Simulation summary

r²SCAN+D3(BJ)-ATM predicts that SrCaAlNbO6 [F-43m] has an atomic volume of 11 Å3/atom.

MACE-MPA-0+D3(BJ) (machine-learned potential) predicts that Cd1 Mg2 O4 Zn1 [I-42m] (+2.4% (001) biaxial strain) has an atomic volume of 13 Å3/atom.

r²SCAN gives Lu2 Sb1 Te1 [R3m] an atomic volume of 28 Å3/atom.

r²SCAN predicts that BaSrFe2O6 [Fm-3m] has an atomic volume of 12 Å3/atom.

PET-OMAD-S (machine-learned potential) gives Al3 Ba1 Cu2 [P6/mmm] an atomic volume of 19 Å3/atom.

HSE06 predicts that Cd3 Ir2 Pd1 [Cmmm] has an atomic volume of 17 Å3/atom.

r²SCAN+SOC predicts that Au1 Ca1 La2 Sr1 [P4/mmm] has an atomic volume of 41 Å3/atom.

r²SCAN+D3(BJ) gives S8 Ti1 V2 Zr1 [C2/m] an atomic volume of 19 Å3/atom.

In experiments on AlN (P63mc), the volume is 10.43 Å³/atom (diffraction). WC gives 3C-aluminum nitride an atomic volume of 11 Å3/atom.

MACE-MPA-0 (machine-learned potential) predicts that chalcopyrite zinc silicon phosphide [I-42d] (external pressure of 5 GPa) has an atomic volume of 19 Å3/atom.

OFR2 gives chromium diarsenide (CrAs2) [C2/m] ([001] axis strained uniaxially by +4.5%) an atomic volume of 15 Å3/atom.

PET-OMat-S (machine-learned potential) predicts that Al1 V1 Zn2 [C2/m] has an atomic volume of 14 Å3/atom.

SCAN+rVV10 gives Al2 As2 In1 N1 [I-4m2] (+1% (001) biaxial strain) an atomic volume of 19 Å3/atom.

HSE06 predicts that Cd1 Mg1 Pd3 Si1 [R3m] ([1-100] axis strained uniaxially by +0.8%) has an atomic volume of 16 Å3/atom.

HSE06 gives Al2 Au1 Ni1 [P3m1] an atomic volume of 15 Å3/atom.

Measurements on Zr3N4 (I-43d) find a volume of 10.94 Å³/atom (diffraction). PBEsol gives c-zirconium(IV) nitride [I-43d] an atomic volume of 11 Å3/atom.

LDA predicts that Cd1 Pb2 Sb4 Zn1 [I-4] has an atomic volume of 33 Å3/atom.

MACE-MPA-0 (machine-learned potential) gives As2 Ba1 Hf1 O8 [C2/m] an atomic volume of 17 Å3/atom.

B3LYP gives HgCd3S3Se [R3m] an atomic volume of 28 Å3/atom.

r²SCAN gives MgHfIrAl [F-43m] an atomic volume of 16 Å3/atom.

r²SCAN predicts that half-Heusler titanium cobalt antimonide [F-43m] (+1.6% (001) biaxial strain) has an atomic volume of 17 Å3/atom.

r²SCAN predicts that Au1 Cu1 Zr4 [Cmmm] has an atomic volume of 20 Å3/atom.

r²SCAN predicts that Ca1 O6 Sr1 Ti2 [Imm2] has an atomic volume of 12 Å3/atom.

Experiment gives unstrained SiO2 (P3221) a volume of 12.56 Å³/atom (298 K, diffraction). non-SCC DFTB (tight binding) predicts that beta-cristobalite silica [I-42d] (+3% (110) biaxial strain) has an atomic volume of 15 Å3/atom.

EAM (force field) gives Au1 Co1 Ni1 [I4mm] an atomic volume of 13 Å3/atom.

MACE-MPA-0 (machine-learned potential) gives Al2 K1 Nb1 O6 [C2/m] an atomic volume of 12 Å3/atom.

HSE06 gives Au2 Cu1 Ni1 Sn2 [Immm] (external pressure of 16 GPa) an atomic volume of 16 Å3/atom.

Experiment gives unstrained SrAg5 (P6/mmm) a volume of 21.47 Å³/atom (diffraction). SCAN+rVV10 gives SrAg5 [P6/mmm] (-1.5% biaxial strain in the (11-20) plane) an atomic volume of 21 Å3/atom.

r²SCAN predicts that SrPb4Se4S [Immm] has an atomic volume of 29 Å3/atom.

revTPSS gives Al3 In1 P2 Sb2 [P3m1] ([1-100] axis strained uniaxially by +1.5%) an atomic volume of 26 Å3/atom.

In experiments on unstrained Mg2Si (Fm-3m), the volume is 21.22 Å³/atom (diffraction). TM predicts that Mg2Si [Fm-3m] (+2% biaxial strain in the (111) plane) has an atomic volume of 21 Å3/atom.

r²SCAN+rVV10 predicts that Ag1 Nb5 [Cmmm] has an atomic volume of 18 Å3/atom.